| Compound | Space group | Case | experiment | Functional | Remark | Result |
|---|---|---|---|---|---|---|
| RuCoNi | P21/m | (010) surface, 5.1 Å film | - | DFT (PBEsol) | - | nearest-neighbor distance averaged over all atoms 2.392 Å; vertical distance between the film's topmost and bottommost nuclei 3.591 Å; separation of the closest pair of atoms 2.378 Å |
| TaNbO3 | Cm | - | - | DFT (LDA) | - | N(E) within ~0.4 eV of EF 0.231 states/eV per atom |
| anhydrite II (anhydrous calcium sulfate) | - | (100) surface, t_film = 3.5 Å | - | DFT (r2SCAN) | - | nearest-neighbor distance averaged over all atoms 1.623 Å; vertical distance between the film's topmost and bottommost nuclei 2.370 Å; separation of the closest pair of atoms 1.465 Å |
| In3Al2P3As2 | Cm | - | - | DFT (PBEsol) | - | formation energy from the elements -0.32 eV per atom |
| Ge7SeTe6 | R3 | - | - | DFT (r2SCAN) | - | unit-cell edge length a 10.97 Å; cell parameter along the c axis 11.04 Å |
| 1T-titanium(IV) selenide | P-3m1 | 2D form, 2-layer slab | - | PBE+D3(BJ) | - | workfunction 5.35 eV |
| ScRh3B | Pm-3m | - | a = 4.078 Å (diffraction) | DFT (PBE) | - | unit-cell edge length a 4.126 Å |
| 3R-MoSSe | R3m | - | MoSSe (Janus 1H monolayer, P3m1): optical gap 1.75 eV (monolayer, 77 K, photoluminescence) | HSE06@PBE | - | computed band gap 1.12 eV |
| Zr2Mo2C3Si | P63mc | Al-on-Si substitution, doped with 25% aluminum | - | r2SCAN+D3(BJ)-ATM | - | N(E) within ~0.4 eV of EF 0.348 states/eV per atom |
| 2H-MoTe2 | P63/mmc | sheet, 1 layer | MoTe2 (P63/mmc): ionisation energy 4.9 eV ((0001) face, photoemission) | HSE06@PBE | - | VBM depth below vacuum 4.97 eV |
| TiSnSe4 | Imma | - | - | DFT (r2SCAN) | - | computed band gap 0.00 eV |
| Hf2CSn MAX phase | - | neutral O interstitial, pure-element reservoirs, 32-atom supercell | - | DFT (r2SCAN) | doubtful: it includes the strain energy of another functional's geometry | formation enthalpy -2.65 eV |
| SnP | P-3m1 | Bi substituting for Sn, 1 in 18 | - | DFT (PBE) | - | unit-cell edge length a 4.159 Å; cell parameter along the c axis 7.019 Å; ⟨d⟩ from the doped site to its 3 NNs 2.763 Å; volumetric strain based on volume per atom 0.817 % |
| α-quartz germanium oxide | P3121 | (0001) surface, t_film = 11.6 Å | - | r2SCAN+rVV10 | - | VBM depth below vacuum 8.78 eV |
| calcium titanium trioxide (CaTiO3) | R-3 | - | CaTiO3 (Pnma): volume 11.18 Å³/atom (diffraction) | DFT (PBEsol) | - | volume 12.0 Å³/atom |
| aluminum orthotantalate (AlTaO4) | Pbcn | neutral O vacancy (next to 1 Al and 2 Ta), pure-element reservoirs, 48-atom supercell | - | SevenNet-0 (machine-learned potential) | - | formation enthalpy 4.92 eV |